Computed values

alpha-tin, under biaxial strain of -0.5% in the (110) plane by DFT (LDA) (remark: without LO-TO splitting) → highest-frequency Γ mode without LO–TO splitting 195 cm-1 [lab value: Sn (diamond cubic (alpha-Sn), Fd-3m): highest zone-centre phonon 198 cm⁻¹ (film, 300 K, Raman spectroscopy)]
LuIr4Au (F-43m, #216), at the lattice parameters of LuNi4Au by MACE-MPA-0 (machine-learned potential) (remark: without LO-TO splitting) → highest-frequency Γ mode without LO–TO splitting 385 cm-1
MgInAlSe4 (I-4, #82) by DFT-PBEsol (remark: without LO-TO splitting) → highest-frequency Γ mode without LO–TO splitting 363 cm-1
scandium vanadate (ScVO4) (Cmcm, #63) by DFT-PBEsol (remark: without LO-TO splitting) → highest-frequency Γ mode without LO–TO splitting 928 cm-1 [lab value: ScVO4 (I41/a): highest zone-centre phonon 826.1 cm⁻¹ (powder, Raman)]
HgTa2O6 (Imm2) by GAM (remark: without LO-TO splitting) → highest-frequency Γ mode without LO–TO splitting 878 cm-1
Y2AuGe (Amm2, #38) by DFT-PBEsol (remark: without LO-TO splitting) → highest-frequency Γ mode without LO–TO splitting 188 cm-1
MgLaNi2P2 (P-3m1, #164), -1.5% equibiaxial strain in (11-20), other strain components zero by DFT-PBEsol (remark: without LO-TO splitting) → highest-frequency Γ mode without LO–TO splitting 351 cm-1
Pb2Mg2STe2Se (Amm2, #38) by DFT-PBEsol (remark: without LO-TO splitting) → highest-frequency Γ mode without LO–TO splitting 278 cm-1
Al3GaSb2Bi2 (Fmm2, #42) by DFT-r2SCAN (remark: without LO-TO splitting) → highest-frequency Γ mode without LO–TO splitting 319 cm-1
SrLiSF (P4/nmm, #129) by PET-MAD-S 1.6 (machine-learned potential) (remark: without LO-TO splitting) → highest-frequency Γ mode without LO–TO splitting 471 cm-1
CsZnI3 (Cmc2_1, #36) by DFT (LDA) (remark: without LO-TO splitting) → highest-frequency Γ mode without LO–TO splitting 205 cm-1
Pb2SnSeS2 (C2/c, #15) by DFT-PBEsol (remark: without LO-TO splitting) → highest-frequency Γ mode without LO–TO splitting 212 cm-1
CrAl (Pm-3m) by AM05 (remark: not the ground state; without LO-TO splitting) → highest-frequency Γ mode without LO–TO splitting 339 cm-1
KTlPb2Br6 (R3, #146), at the lattice parameters of KTlSn2Br6 by DFT-HSE06 (remark: without LO-TO splitting) → highest-frequency Γ mode without LO–TO splitting 142 cm-1
Cd3HgS2Se2 (R3m, #160) by DFT-PBEsol (remark: without LO-TO splitting) → highest-frequency Γ mode without LO–TO splitting 277 cm-1
M-type yttrium tantalate, at p = 4.5 GPa by MACE-MPA-0 (machine-learned potential) (remark: without LO-TO splitting) → highest-frequency Γ mode without LO–TO splitting 795 cm-1 [lab value: YTaO4 (C2/c) at ambient pressure: highest zone-centre phonon 825 cm⁻¹ (powder, Raman at room temperature)]
KHI2 (R-3m) by SevenNet-0 (machine-learned potential) (remark: doubtful: it relaxed to a cell whose proportions differ from the given one's by over 8%; without LO-TO splitting) → highest-frequency Γ mode without LO–TO splitting 595 cm-1
NbS2IBr (P-1, #2), at the lattice parameters of NbSe2IBr by r²SCAN+D3(BJ) (remark: without LO-TO splitting) → highest-frequency Γ mode without LO–TO splitting 587 cm-1
Cs3RbS2 (P-4m2) by PET-MAD-S 1.6 (machine-learned potential) (remark: without LO-TO splitting) → highest-frequency Γ mode without LO–TO splitting 180 cm-1
Co5IrNi3 (P31m, #157) by DFT-r2SCAN (remark: without LO-TO splitting) → highest-frequency Γ mode without LO–TO splitting 278 cm-1
Sn3GeS2Se6 (P3m1), +1.6% biaxial strain in the (0001) plane, other dimensions held by r²SCAN+D3(BJ) (remark: without LO-TO splitting) → highest-frequency Γ mode without LO–TO splitting 321 cm-1
InYO2 (P6_3/mmc, #194) by DFT-PBEsol (remark: without LO-TO splitting) → highest-frequency Γ mode without LO–TO splitting 567 cm-1
BaLaPd2Ga2 (P-3m1, #164) by DFT-HSE06 (remark: without LO-TO splitting) → highest-frequency Γ mode without LO–TO splitting 162 cm-1
La2Rh2Ag (P2/m, #10), under biaxial strain of +1.2% in the (001) plane by DFT-PBEsol (remark: doubtful: it relaxed to a cell whose proportions differ from the given one's by over 8%; without LO-TO splitting) → highest-frequency Γ mode without LO–TO splitting 173 cm-1